InF3 [R-3c], started as R-3c by PET-MAD-S 1.6 (machine-learned potential) => formation energy -2.82 eV/atom; vs expt.: formation enthalpy -1189.9 kJ/mol (298 K)
PdPtGeSi [Pmn21] by PET-OMat-S (machine-learned potential) => volume 16.0 Å³/atom
MgZn2O3 [Cm] by DFT-PBEsol => volume 11.9 Å³/atom
Fe<sub>7</sub>O<sub>8</sub> [R-3m, no. 166] by DFT-PBEsol => net magnetic moment 0.29 μB/atom
Cu<sub>4</sub>Ag<sub>2</sub>GaSn [Amm2, no. 38], (010)-plane biaxial strain: +1% by MACE-MPA-0 (machine-learned potential) => volume 15.3 Å³/atom
L12 TiPt<sub>3</sub> [Pm-3m, no. 221], (001)-plane biaxial strain: +1.2% by DFT-r2SCAN => volume 15.3 Å³/atom; vs expt.: unstrained TiPt3 (Pm-3m): volume 14.80 Å³/atom (diffraction)
Co<sub>3</sub>Ni [P6<sub>3</sub>/mmc, no. 194] by DFT-PBEsol => density 9.463 g/cm³, mean distance to the nearest neighbour 2.435 Å, lattice constant a 4.903 Å, lattice constant c 3.970 Å, shortest distance from Ni to another atom 2.443 Å
BaVSe<sub>3</sub> [P6<sub>3</sub>/mmc, no. 194], FM ordering by DFT-PBEsol => density of states within about 0.2 eV of the Fermi level 0.851 states/eV per atom, spin polarisation near the Fermi level 70.17 %, largest spin moment on one atom 0.904 μB